| Formula | Space group | Case | Theory | Remark | Result | lab value |
|---|---|---|---|---|---|---|
| Cd2Se3Te2Zn3 | R3m | at 2 GPa | r2SCANh | - | calculated lowest direct bandgap 0.958 eV | - |
| AsGa6N2P3 | P3m1 | - | PBEsol | - | bulk elastic modulus 95 GPa | - |
| 2H-CSi | - | started as wurtzite | PBEsol | - | frequency of the lowest Γ-point optical mode (negative values denote imaginary frequencies) 253.3 cm⁻¹; mean clamped-ion dielectric constant 7.145; orientationally averaged refractive index in the long-wavelength limit 2.673; optical birefringence (extraordinary minus ordinary) 0.070 | electronic permittivity = 6.51 (in the basal plane, long-wavelength limit of Cauchy fit to measured indices), refractive index = 2.6686 (2H, at 500 nm); CSi (phase not stated): size of the birefringence = 0.043 (visible) |
| Ge2SeTe | Pmn21 | - | PBEsol | doubtful: it includes the strain energy of another functional's geometry | formation enthalpy -0.12 eV atom⁻¹ | - |
| RbPrSe2 (rubidium praseodymium selenide) | R-3m | +2.4% biaxial strain in the (10-10) plane | MACE-MPA-0 (machine-learned potential) | - | average volume per atom 35.1 A^3/atom | unstrained RbPrSe2 (R-3m): volume = 32.34 Å³/atom (153 K, diffraction) |
| CaAg2SnSe4 (calcium silver tin selenide) | I-42m | - | SCAN | - | calculated band gap 0.89 eV | - |
| TiAl2 | I41/amd | -1.6% biaxial strain in the (100) plane | PBEsol | - | density of states within about 0.4 eV of the Fermi energy 0.446 states/eV per atom; elastic strain energy 6.211 meV/atom; average in-plane stress (σ_xx + σ_yy)/2 (tensile > 0) -3.981 GPa | - |
| Mn2RuSn intermetallic | F-43m | spins up-up-down-down | OFR2 | - | total magnetic moment per atom 0.00 μB per atom | - |